Calculated properties

BiSbSe2Te (space group R3m, rhombohedral), nanosheet, 2 layers by HSE06@PBE → calculated energy band gap 0.94 eV; vs experimental value: bulk BiSbSe2Te (tetradymite solid solution, R-3m): band gap = 0.3 eV (77 K, scanning tunneling spectroscopy)
Rb2CO3 (space group P63/mcm, hexagonal), (10-11) slab, 6.1 Å film by PBE0@PBE → calculated energy band gap 4.48 eV
beta-Sn, (100) slab, 8.7 Å film by PBE+SOC → calculated energy band gap 0.00 eV; vs experimental value: bulk Sn (I41/amd): band gap = 0 eV (a metal, no gap)
CaF2 (space group Fm-3m, cubic) by GLLB-SC → calculated energy band gap 13.38 eV; vs experimental value: band gap = 12.0 eV (298 K)
rutile HfO2, (100) slab, 9.7 Å film by PBE → calculated energy band gap 4.13 eV; vs experimental value: bulk HfO2 (amorphous): band gap = 5.7 eV (electron energy loss spectroscopy)
BN (space group P-6m2, hexagonal) by GW (G0W0 from PBEsol) → calculated energy band gap 5.92 eV; vs experimental value: optical gap = 6.04 eV (deep-UV cryogenic micro-photoluminescence of the exciton)
ReSSe (space group P-1, triclinic), nanosheet, 1 layer by HSE06@PBE → calculated energy band gap 1.91 eV; vs experimental value: bulk ReSSe (alloy, P-1): optical gap = 1.39 eV (exciton peak in optical absorption)
Ge5SiP6 (space group Cm, monoclinic), nanosheet, 1 layer by PBE+D3(BJ) → calculated energy band gap 1.66 eV
TiSnS2Se2 (space group Pm, monoclinic), nanosheet, 3 layers by PBE+D3(BJ) → calculated energy band gap 0.00 eV
Ir2ZnSi2 (space group P-3m1), (0001) surface, 5.5 Å film by WC → calculated energy band gap 0.00 eV
MgCd2SeTe2 (space group P3m1, trigonal), (11-20) slab, 8.9 Å film by HSE06@PBE → calculated energy band gap 2.43 eV
β-InGaO3, (100) slab, 19.1 Å film by PBEsol → calculated energy band gap 1.75 eV; vs experimental value: bulk InGaO3 (β-Ga2O3 type, C2/m): band gap = 3.3 eV (approximate)